First-principles data

evGW@r2SCAN run on rhombohedral CaB2SiO6 in R-3, S substituting for O, dopant: S, 16.7% finished: calculated largest energy gap near the Fermi level = 7.155 eV, calculated HOMO-LUMO gap = 7.155 eV
DFT-PBEsol run on monoclinic Zr2CoGe (zirconium cobalt germanide) in P21/m, (110) face, 9.0 Å thick layer finished: surface energy per unit area = 2.22 J/m^2
DFT (r2SCAN) run on tetragonal ZrCuGeAs in P4/nmm finished: unit-cell edge length a = 3.716 Å, unit-cell edge length c = 9.645 Å; vs experiment: a = 3.716, c = 9.564 Å (single crystal, single-crystal X-ray diffraction)
DFT (r2SCAN) run on monoclinic PdAuCu3 intermetallic in C2/c finished: formation energy = -0.11 eV per atom
HSEsol run on tetragonal ScCo4Sb2 (scandium cobalt antimonide) in P42/mnm, (100) face, 10.9 Å thick layer finished: electron work function = 4.52 eV
hybrid DFT (HSE06) run on trigonal Nb2W2SeTe7 in P3m1, Bi substituting for Te (site 6 of 7), 1-in-21 replacement finished: average DOS within approximately ±0.4 eV of the Fermi level = 0.358 states/eV per atom
HISS run on tetragonal Ca2InBiN (calcium indium bismuth nitride) in P4/mmm, neutral antisite Ca on the In sublattice, supercell size: 30 atoms finished: average DOS within approximately ±0.4 eV of the Fermi level = 0.134 states/eV per atom
DFT (LDA) run on NiIn2Te4 in I-4, Sb substituting for Te, 1 in 20 finished: average DOS within approximately ±0.4 eV of the Fermi level = 0.706 states/eV per atom
vdW-DF3-opt1 run on monoclinic Sc2CrC2 (scandium chromium carbide) in C2/m, (001) face, 22.0 Å thick layer finished: electron work function = 3.54 eV
DFT-PBEsol run on cubic CrMnRuSb (chromium manganese ruthenium antimonide) in F-43m, (110) face, 8.6 Å thick layer (remark: doubtful: the cells may be in different spin or electronic states, so their differences needn't come from the stated change) finished: surface energy per unit area = 1.99 J/m^2
r2SCAN-L run on hexagonal Zr3NbC2N2 in P-6m2, neutral C monovacancy, supercell size: 32 atoms finished: average DOS within approximately ±0.4 eV of the Fermi level = 0.316 states/eV per atom
DFT (r2SCAN) run on rhombohedral BaCuZn2 intermetallic in R3m, (11-20) face, 4.3 Å thick layer finished: ⟨dNN⟩ = 2.651 Å, film thickness (nucleus to nucleus) = 2.724 Å, shortest interatomic distance d_min = 2.432 Å
DFT (r2SCAN) run on monoclinic La8AuZn2 intermetallic in C2/m finished: cell volume per atom = 31.3 Å3/atom
PBEsol+DMFT run on L12 NbRu3, Ag substituting for Nb, 1-in-8 replacement finished: largest screened d-shell local moment in the paramagnetic phase = 0.172 Bohr magnetons, maximum short-time (τ = 0) d-shell moment = 1.706 Bohr magnetons
optB88-vdW run on rhombohedral La2TeH4 in R-3m, neutral Te monovacancy, 49-atom supercell, elemental reference states (remark: doubtful: it includes the strain energy of another functional's geometry) finished: E_f = 3.85 eV
WC run on orthorhombic Mg3HgTe2Se2 in Cmm2 finished: formation energy = -0.82 eV per atom
DFT (r2SCAN) run on monoclinic PtCd3Ag intermetallic in Cm finished: formation energy = -0.20 eV per atom
DFT-PBEsol run on monoclinic Ta4MoRuC2N4 in Cm finished: average DOS within approximately ±0.4 eV of the Fermi level = 0.433 states/eV per atom, Ta2MoCN2–Ta2RuCN2 mixing energy (Pm endmembers as reference) = 19.93 meV atom⁻¹
N12 run on CaNi2O5 in Pmmn, (100) surface, 8.9 Å film (remark: doubtful: the cells may be in different spin or electronic states, so their differences needn't come from the stated change) finished: electron work function = 4.31 eV
rVV10 run on monoclinic W2S3Te in C2/m, 2D slab, 1 ML finished: energy of cleavage = 0.46 J/m^2
DFT-PBEsol run on Sc2Ir3Rh3B4 in P2/m, Fe substituting for Ir (site 1 of 2), 1 in 6 finished: average DOS within approximately ±0.4 eV of the Fermi level = 0.423 states/eV per atom
DFT-PBEsol run on EuRu2Si2 in I4/mmm finished: average DOS within approximately ±0.4 eV of the Fermi level = 1.746 states/eV per atom, spin polarization near the Fermi level = 72.85 %, GH = 73.31 GPa, Young's modulus (Voigt–Reuss–Hill average) = 184.7 GPa, single-crystal elastic constant C11 = 232.9 GPa, single-crystal elastic constant C12 = 100.8 GPa
hybrid DFT (HSE06) run on monoclinic Au5In intermetallic in P2/m (remark: doubtful: it includes the strain energy of another functional's geometry) finished: formation energy = -0.10 eV per atom
DFT (r2SCAN) run on orthorhombic Hf2Cu3Ga intermetallic in Fmmm, neutral antisite Hf on the Cu sublattice (site 2 of 2), supercell size: 36 atoms finished: average DOS within approximately ±0.4 eV of the Fermi level = 0.624 states/eV per atom